Computed values

Formula	Symmetry	Case	Functional	Remark	Result	lab value
Ag₃Rh₃Ir₆Al₄	Cm	-	MACE-MPA-0 (machine-learned potential)	-	bulk modulus 195 GPa	-
TeSbCl	P3m1	-	MACE-MPA-0+D3(BJ) (machine-learned potential)	-	elastic tensor component C44 7.37 GPa; Hill-averaged Poisson ratio 0.307	-
Ag5Au2	I4/mmm	-	GGA-PBEsol	-	bulk modulus 134 GPa	-
CoPdS₂	P6̄m2	-	HSE	-	lowest zone-center optical phonon frequency (negative if imaginary) 85.15 cm^-1	-
NbV₂Sb	Ama2	-	MS1	-	DOS within ~0.2 eV of E_F 0.491 states/eV per atom	-
Sc₅CoGa₄	P4/mmm	-	PBEsol+SOC	-	total magnetic moment per atom 0.06 Bohr magnetons per atom	-
Fe2Co3Pt2Ni	Amm2	-	r²SCAN	doubtful: it includes the strain energy of another functional's geometry	E_f -0.14 eV per atom	-
cubic Pb₂ScNbO₆	Fm3̄m	-	SevenNet-l3i5 (machine-learned potential)	-	volume 13.9 A^3/atom	-
GdNbO₄	C2/c	+1% uniaxial strain along [010]	GGA-PBEsol	-	total magnetic moment per atom 1.17 Bohr magnetons per atom	-
MoP₂	P6/mmm	-	N12-SX	-	calculated energy gap 0.00 eV	MoP2 (orthorhombic Cmc21): band gap = 0 eV (metallic, no gap)
Al6N3As2P	Cm	-	r²SCAN	-	volume 15.3 A^3/atom	-
Hf6Al2C	Fm-3m	-	r²SCAN	-	DOS within ~0.2 eV of E_F 1.233 states/eV per atom	-
Ga₃Se₂	R3̄m	-	HSE	-	DOS within ~0.2 eV of E_F 0.219 states/eV per atom	-
Ba₂Zn₂AsSbF₂	P4mm	-	GGA-PBEsol	-	bulk modulus 51 GPa	-
CdZnPbO₄	P2/m	-	HLE16	-	photon energy at which the absorption coefficient reaches 10 μm⁻¹ 2.429 eV; reflectance R at λ = 589 nm 18.02 %; RI at 589 nm 2.419; imaginary part of the refractive index at 589 nm 0.337; RI at 193 nm 1.788; imaginary part of the refractive index at 193 nm 0.775	-
Rh₄Zn₃Sn	I4/mmm	-	SCAN+rVV10	-	volume 13.8 A^3/atom	-
Mn₂GeSe₄	I4̄2m	-	HSE	doubtful: it includes the strain energy of another functional's geometry	E_f -0.67 eV per atom	-
La₂PdAuAg₄	P1	P1 order with 67% unlike pairs	HSE	-	DOS within ~0.4 eV of E_F 0.311 states/eV per atom	-
Ga₅N₄Sb	R3m	+0.5% biaxial strain in the (0001) plane	r2SCAN+rVV10	-	volume 14.6 A^3/atom	-
MgNb₃Ir₂NiIn₂	Amm2	-	SevenNet-0 (machine-learned potential)	-	volume 17.0 A^3/atom	-
TlVF₈	Amm2	+2% uniaxial strain along [001], other dimensions held	HSE	-	conduction-band effective mass 0.55 mₑ	-
LaPt₄Si	Cmmm	on the lattice of LaNi4Si	DFT-LDA	-	calculated energy gap 0.00 eV	-
MnPt	Pmma	-	optB88-vdW	-	total magnetic moment per atom 0.00 Bohr magnetons per atom	-
BaSrRhH₅	Imm2	+2.4% uniaxial strain along [100]	MS2	-	conduction-band effective mass 0.73 mₑ	-